Computed values

K4ZnPAs [R3m] | DFT (PBEsol) | elastic tensor component C33 44.09 GPa | elastic tensor component C44 4.85 GPa | Poisson's ratio (Voigt–Reuss–Hill average) 0.294 | polycrystalline longitudinal sound velocity 3.582 km s⁻¹ | polycrystalline transverse sound velocity 1.936 km s⁻¹ | θD from elastic constants 198.3 K
KYF2I2 [R3m], two-dimensional (2D) nanosheet, 2L | hybrid DFT (HSE06) (remark: doubtful) | vacuum work function 7.11 eV
In2GaAl3P2N4 [P1] | SevenNet-0 (machine-learned potential) | formation enthalpy -0.46 eV/atom
PbSi2Ge3 [P3m1], (11-20)-oriented surface, 8.3 Å thick film | DFT (PBEsol) | conduction band minimum below the vacuum level 4.61 eV
WMo6 [C2/m], (001) surface, 10.4 Å film | DFT (r2SCAN) | calculated electronic band gap 0.00 eV
Sc2AlInO6 [R3] | hybrid DFT (HSE06) (remark: doubtful: it includes the strain energy of another functional's geometry) | mixing enthalpy with respect to R32 ScInO3 and R32 ScAlO3 -5.291 meV/atom
Mg2Cd2Se3Te [P3m1], (11-20)-oriented surface, 4.4 Å thick film | DFT (PBE) | VBM depth below vacuum 6.01 eV
LaCu2Ge2 [I4/mmm] | DFT (PBE) | mean atomic volume 18.5 Å³ per atom
MgZn2O3 [P3m1], (11-20) surface, 9.8 Å film | rigid-ion Morse (force field) | specific surface energy 1.28 J/m^2
WSiC2 [P3m1], neutral antisite W on the Si sublattice (WSi) (site 1 of 2), vs. pure elements, 32 atoms/cell | DFT (r2SCAN) | formation energy E_f 2.40 eV
Mn2FeCo5 [I4/mmm] | DFT (PBEsol) | N(E) within ~0.4 eV of EF 0.984 states/eV per atom | degree of spin polarisation around EF -17.49 % | largest atomic spin magnetic moment 2.778 Bohr magnetons | mixing enthalpy with respect to P4/mmm MnFe3 and P4/mmm MnCo3 -36.49 meV/atom
Ge3STe2 [Cm], neutral missing Te atom (VTe) (site 2 of 2), vs. pure elements, 24 atoms/cell | DFT (PBE) (remark: doubtful: it includes the strain energy of another functional's geometry) | formation energy E_f 1.72 eV
AlGa2N3 [Imm2], (100)-oriented surface, 9.5 Å thick film | SevenNet-l3i5 (machine-learned potential) | specific surface energy 1.88 J/m^2
Sc2InGaO6 [R3] | r2SCAN+rVV10 | electron band mass 0.48 m₀
PbSnI6 [R3], sheet, 1 layer | PBE+D3 | conduction band minimum below the vacuum level 5.50 eV
Hf8AlGe3 [P422] | PET-OMat-S (machine-learned potential) | formation enthalpy -0.56 eV/atom
GaAl3N3P [P3m1], (11-20) surface, 6.6 Å film | DFT (PBE) | average nearest-neighbor distance 1.908 angstrom | film thickness measured between the outermost atomic centers 6.449 angstrom | minimum distance between any two atoms 1.791 angstrom
fcc Ir [Fm-3m], neutral interstitial C atom (C_i), 27-atom host supercell | DFT-LDA | N(E) within ~0.4 eV of EF 0.930 states/eV per atom
Al4Ga2As3I3 [Cm] | rVV10 | ⟨dNN⟩ for Ga 2.515 angstrom | ⟨dNN⟩ for Al 2.502 angstrom
SiC [P3m1], N-on-C substitution (NC) (site 3 of 5), substitution level 1/20 | PBEsol+D3(BJ) | calculated largest energy gap near the Fermi level 1.228 eV | calculated E_LUMO − E_HOMO 0.000 eV; vs measured: undoped SiC (4H, P63mc): band gap = 3.26 eV (indirect)
Nb2AsP [Imm2], (010) surface, 6.8 Å film | DFT (PBE) (remark: doubtful: it includes the strain energy of another functional's geometry) | specific surface energy 2.39 J/m^2
RuNiGe2 [P21] | DFT (PBEsol) (remark: doubtful: it includes the strain energy of another functional's geometry) | formation enthalpy -0.32 eV/atom
SnSi3O8 [C2] | hybrid DFT (HSE06) | calculated largest energy gap near the Fermi level 5.434 eV | calculated E_LUMO − E_HOMO 5.434 eV
Mg3Zn2CdTe6 [P31m] | PBE0@PBE | calculated electronic band gap 2.82 eV
BiInBr6, two-dimensional (2D) nanosheet, at an in-plane biaxial strain of +2.4% | DFT (PBEsol) | cell parameter a 7.176 angstrom | separation of the outermost nuclei along the surface normal 3.155 angstrom
Ge3Si3N8 [C2], Bi-on-Si substitution (BiSi) (site 2 of 2), substitution level 1/6 | DFT (r2SCAN) | cell parameter a 9.630 angstrom | lattice parameter b 6.704 angstrom | c 6.818 angstrom | ⟨d⟩ from the doped site to its 4 NNs 2.170 angstrom | per-atom volume change ΔV/V0 6.260 %
Ga2NAs [R3m] | PBE+D3(BJ) (remark: doubtful: it includes the strain energy of another functional's geometry) | formation enthalpy -0.05 eV/atom
Si2CGe [P-4m2], Al substituting for Si (next to 4 C), 6.25% Al | TPSS | N(E) within ~0.4 eV of EF 0.117 states/eV per atom
Fe3Sn [Fm-3m] | DFT-LDA | net magnetization 1.52 Bohr magnetons per atom; vs measured: Fe3Sn (P63/mmc): net moment = 1.7 μB/atom (at 2 K, by SQUID magnetometry, on a single crystal)
GaAlO3 [R-3], (11-20) surface, 4.9 Å film | DFT (PBE) | calculated electronic band gap 1.97 eV; vs measured: GaAlO3 (alloy, R-3c): band gap = 6.45 eV (film, XPS energy-loss onset)
NbWS2Se2 [Cm], P-on-S substitution (PS) (next to 2 Nb and 1 W), substitution level 1/12 | PBE+D3(BJ) | cell parameter a 12.15 angstrom | lattice parameter b 3.300 angstrom | c 5.720 angstrom | ⟨d⟩ from the doped site to its 3 NNs 2.430 angstrom | per-atom volume change ΔV/V0 -0.231 %
NaC [I41/acd], (110)-oriented surface, 4.8 Å thick film | PET-OMAD-S (machine-learned potential) | specific surface energy 0.40 J/m^2